Benchmark for TaNiB2 (Pnma)

### Volume
| source | value | notes |
|---|---|---|
| r2SCAN+rVV10 | 9.41 Å³/atom | calculated |
| MACE-MPA-0 (machine-learned potential) | 9.5 Å³/atom | calculated |
| DFT (r2SCAN) | 9.47 Å³/atom | calculated |
| DFT (PBE) | 9.62 Å³/atom | calculated |
| DFT (PBEsol) | 9.391 Å³/atom | calculated |
| experiment | 9.58 Å³/atom | diffraction |